Calculated properties

crystal	symmetry	method	remark	result	experiment
orthorhombic SrS₃(100)	Aea2, no. 41	r²SCAN	-	surface energy σ 0.34 J/m^2	-
cubic V₂CrCo₃Ga₂	Pn3̄m, no. 224	r²SCAN	-	enthalpy of formation -0.25 eV/atom	-
rhombohedral K₄ZnP₂	R3̄m, no. 166	LAK	-	density ρ 1.98 g/cm^3; formation energy ΔE_cp relative to the most competing phases -86 meV atom⁻¹	-
Cs2V3O8	P4bm	a test of r2SCAN's magnetic order (no splitting calculated)	not an altermagnet	average altermagnetic spin splitting (HSE06) 0.000 eV	-
trigonal NaLiCdO₂	P3m1, no. 156	AFQMC on cohesion (against r2SCAN)	-	auxiliary-field quantum Monte Carlo correction to the cohesive energy 0.02 eV/atom	-
γ-Ti₃O₅	-	r2SCAN+U	the magnetic order is undecided	total magnetic moment per atom 0.25 μ_B/atom	-
α-SrSiO₃	-	HSE	-	calculated minimum direct band gap 6.47 eV; density ρ 3.63 g/cm^3; formation energy ΔE_cp relative to the most competing phases -67 meV atom⁻¹	density 3.65 g/cm³ (monoclinic)
gamma-P3N5	Imm2	r²SCAN	-	bulk modulus K 146 GPa	bulk modulus 130.3 GPa (powder, high-pressure XRD)
monoclinic Tb₂C₂Te	C2/c, no. 15	r²SCAN	4f moments left out	total magnetic moment per atom 0.00 μ_B/atom	-
tetragonal Fe₃Co₄Al	P4/mmm, no. 123	r2SCAN+DMFT at 600 K with a fixed double counting, paramagnetic	-	PM-state E_gap (DMFT) 0.0 eV; largest DMFT instantaneous on-site magnetic moment (z component) 2.73 μ_B; largest long-lived local moment along one axis in paramagnetic DMFT 2.48 μ_B	-
orthorhombic Zr₂ZnN	Cmcm, no. 63	r²SCAN	-	bulk modulus K 150 GPa	-
hexagonal BaThN₂(101̄0)	P6₃/mmc, no. 194	r²SCAN	-	surface energy σ 0.73 J/m^2	-
orthorhombic CrVO₄	Cmcm, no. 63	r2SCAN+DMFT at 600 K, paramagnetic	-	largest DMFT instantaneous on-site magnetic moment (z component) 3.03 μ_B; largest long-lived local moment along one axis in paramagnetic DMFT 2.88 μ_B; DMFT band gap in the paramagnetic phase 2.33 eV	optical gap 2.62 eV (from a Tauc plot for direct transitions, at room temperature, by optical absorption, on a pressed polycrystalline pellet)
orthorhombic Co₂Mn₃O₈	Pmn2₁, no. 31	PBEsol+DMFT at 600 K	-	relative spectral weight of the magnetic ions at the poorer edge of that gap 28 %	-
tetragonal NaZn₂InTe₄	I4̄2m, no. 121	r2SCAN+rVV10	-	V/N 32.4 Å3/atom	-
monoclinic ZrV₂O₆	Cm, no. 8	r2SCAN+U	-	V/N 11.3 Å3/atom	-